B₂NP (P3m1), P = 4 GPa by PBE+D3(BJ) => lattice constant a 2.669 Å, unit-cell parameter c 17.97 Å, density ρ 2.992 g/cm³, mean nearest-neighbour (NN) spacing 1.677 Å, minimum first-shell distance around B 1.527 Å, first-shell B bond distance (max.) 1.892 Å
InNa (Fd-3m) by DFT (PBE) => average volume per atom 26 A^3/atom [measured: volume 24.63 Å³/atom (diffraction)]
HgZn2SeTe2 (P3m1), -3.6% biaxial strain in the (0001) plane by PET-OMat-S (machine-learned potential) (remark: without LO-TO splitting) => highest-frequency Γ mode without LO–TO splitting 207 cm^-1
CsCl-type CoFe, under uniaxial strain of +0.8% in the [001] direction by SevenNet-l3i5 (machine-learned potential) => average volume per atom 11 A^3/atom [measured: unstrained CoFe (Pm-3m): volume 11.66 Å³/atom (diffraction)]
Na2Li3F5 (I4/mmm) by DFT (r2SCAN) (remark: doubtful: it includes the strain energy of another functional's geometry) => ΔHf -3.1 eV per atom
SbScSeTe₂, sheet, both in-plane lattice constants changed by +4% by DFT (r2SCAN) => frequency of the lowest Γ-point optical mode (negative values denote imaginary frequencies) 31.71 cm^-1
BiNa₂O₆Sb (R3) by PBE+D3(BJ) (remark: doubtful) => orientationally averaged effective hole mass (harmonic average) 5.700 m₀
AgCoCu (I4mm), P = 3 GPa by DFT (PBEsol) => density ρ 10.02 g/cm³, mean nearest-neighbour (NN) spacing 2.519 Å, mean Co-site bond distance (CN = 14) 2.746 Å